{"formula": "Mg6RhPt5", "sg": "Cmmm", "xc": "DFT-PBEsol", "volume [Å³/atom]": 15.2}
{"formula": "monoclinic Cr3Al4Ga4", "sg": "Cm", "xc": "PET-OMat-S (machine-learned potential)", "bulk modulus [GPa]": 128}
{"formula": "rhombohedral NiZrO3", "sg": "R-3", "xc": "PBEsol+DMFT", "largest lasting moment of a d shell in the paramagnet [μB]": 1.877, "largest instantaneous moment of a d shell [μB]": 1.914}
{"formula": "monoclinic SrMg2PbTe4", "sg": "P2/m", "xc": "DFT (LDA)", "remark": "doubtful: it includes the strain energy of another functional's geometry", "formation energy [eV/atom]": -0.93}
{"formula": "hexagonal Ni2Ge", "sg": "P-62m", "xc": "DFT-HSE06", "remark": "doubtful: it relaxed to a cell whose proportions differ from the given one's by over 8%", "formation energy [eV/atom]": -0.35, "expt.": "Ni2Ge (Pnma): formation enthalpy = -26.3 kcal/mol (298 K)"}
{"formula": "SrAuS2", "sg": "C2/m", "xc": "MACE-MPA-0 (machine-learned potential)", "bulk modulus [GPa]": 45}
{"formula": "Co4Fe", "sg": "R-3m", "xc": "MACE-MPA-0 (machine-learned potential)", "formation energy [eV/atom]": 0.05}
{"formula": "hexagonal Nb4Al3", "sg": "P6/mmm", "xc": "DFT-r2SCAN", "bulk modulus [GPa]": 165}
{"formula": "Mn3CdGe2", "sg": "P6/mmm", "xc": "SevenNet-0 (machine-learned potential)", "shear modulus (Hill average) [GPa]": 40.80, "Young's modulus (Hill average) [GPa]": 104.9, "elastic constant C11 [GPa]": 103.0, "elastic constant C12 [GPa]": 47.86, "elastic constant C13 [GPa]": 68.47, "elastic constant C33 [GPa]": 217.6}
{"formula": "tetragonal NbAu", "sg": "P4/mmm", "case": "(001)-plane biaxial strain: +1%", "xc": "DFT-r2SCAN", "volume [Å³/atom]": 17.5}
{"formula": "AlB4N5", "sg": "I-4m2", "xc": "LAK", "volume [Å³/atom]": 6.8}
{"formula": "monoclinic Lu2Br5", "sg": "P21/m", "case": "+1.5% uniaxial strain parallel to [010]", "xc": "rVV10", "energy relative to the unstrained cell [meV/atom]": 1.091, "uniaxial stress, positive in tension [GPa]": 0.768}
{"formula": "hexagonal MgZnGe", "sg": "P63/mmc", "xc": "DFT-HSE06", "shear modulus (Hill average) [GPa]": 16.87, "Young's modulus (Hill average) [GPa]": 45.92, "elastic constant C11 [GPa]": 123.2, "elastic constant C12 [GPa]": 71.89, "elastic constant C13 [GPa]": 35.83, "elastic constant C33 [GPa]": 47.72}
{"formula": "orthorhombic Ca2MgSe3", "sg": "Immm", "xc": "WC", "remark": "doubtful: it includes the strain energy of another functional's geometry", "formation energy [eV/atom]": -1.89}
{"formula": "orthorhombic NaKSe", "sg": "Cmme", "xc": "DFT-PBEsol", "volume [Å³/atom]": 34.2, "expt.": "NaKSe (Pnma): volume = 28.00 Å³/atom (diffraction)"}
{"formula": "tetragonal ordered W1.5Mo1.5Pt", "sg": "P-4m2", "xc": "EAM (force field)", "shear modulus (Hill average) [GPa]": 34.63, "Young's modulus (Hill average) [GPa]": 96.77, "elastic constant C11 [GPa]": 180.6, "elastic constant C12 [GPa]": 145.5, "elastic constant C13 [GPa]": 145.8, "elastic constant C33 [GPa]": 177.8}
{"formula": "tetragonal AuAl3In2Se8", "sg": "P-4", "case": "in the unit cell of AgAl3In2Se8", "xc": "HSE12", "calculated smallest direct gap [eV]": 1.982, "median energy of the optical transitions [eV]": 6.455}
{"formula": "orthorhombic ZrNb2Ti3Ge2Si", "sg": "Amm2", "xc": "DFT-r2SCAN", "formation energy [eV/atom]": -0.74}
{"formula": "triclinic K2Sb2SSe3", "sg": "P1", "case": "at 8 GPa", "xc": "DFT-PBEsol", "calculated band gap [eV]": 0.27}
{"formula": "Cu3SbS4", "sg": "P-43m", "case": "P-43m order", "xc": "DFT-PBEsol", "volume [Å³/atom]": 19.1, "expt.": "Cu3SbS4 (I-42m): volume = 19.55 Å³/atom (diffraction)"}
{"formula": "tetragonal Ti3ZnIn2", "sg": "P4/mmm", "xc": "SG4", "volume [Å³/atom]": 17.3}
{"formula": "rhombohedral In2CoNiSn2", "sg": "R3m", "case": "biaxially strained by +1.6% in the (11-20) plane, cell otherwise fixed", "xc": "PET-MAD-S 1.6 (machine-learned potential)", "energy relative to the unstrained cell [meV/atom]": 6.336, "mean in-plane stress, positive in tension [GPa]": 3.173}
{"formula": "MnIr4Ge6", "sg": "I-42m", "xc": "DFT-r2SCAN", "remark": "not the ground state", "net magnetic moment [μB/atom]": 0.43}
{"formula": "CsPbCO3H", "sg": "P-6m2", "case": "at 3 GPa", "xc": "DFT-r2SCAN", "hole mass (harmonic mean over directions) [m_e]": 0.166}
{"formula": "β-AgAlO2", "xc": "PET-MAD-S 1.6+D3(BJ) (machine-learned potential)", "volume [Å³/atom]": 12.6, "expt.": "volume = 12.73 Å³/atom (diffraction)"}
{"formula": "tetragonal MnFe2Sn", "sg": "P4/mmm", "case": "in the unit cell of MnFe2Al", "xc": "TASK", "calculated band gap [eV]": 0.00}
{"formula": "monoclinic Cu3Fe2Co", "sg": "Pm", "xc": "PET-OMat-S (machine-learned potential)", "lowest optical phonon at the zone centre (negative if imaginary) [cm⁻¹]": 57.80}
{"formula": "rhombohedral K3RbHgP2", "sg": "R3m", "xc": "TASK", "mean electron effective mass [m_e]": 1.14}
{"formula": "WSBr4", "sg": "P-1", "case": "at 0.5 GPa", "xc": "r²SCAN+D3(BJ)", "remark": "doubtful", "hole mass (harmonic mean over directions) [m_e]": 1.603}
{"formula": "TiTaNbMo6", "sg": "P312", "case": "+0.75% biaxial strain in the (0001) plane", "xc": "v2-sregTM", "density of states within about 0.2 eV of the Fermi level [states/eV per atom]": 0.740}
{"formula": "Ba8InN4", "sg": "R-3m", "xc": "DFT-r2SCAN", "remark": "doubtful", "formation energy [eV/atom]": -0.55}
{"formula": "ZnSb2Te", "sg": "R3m", "xc": "rev-vdW-DF2", "elastic constant C44 [GPa]": 15.88, "Poisson's ratio (Hill average)": 0.283}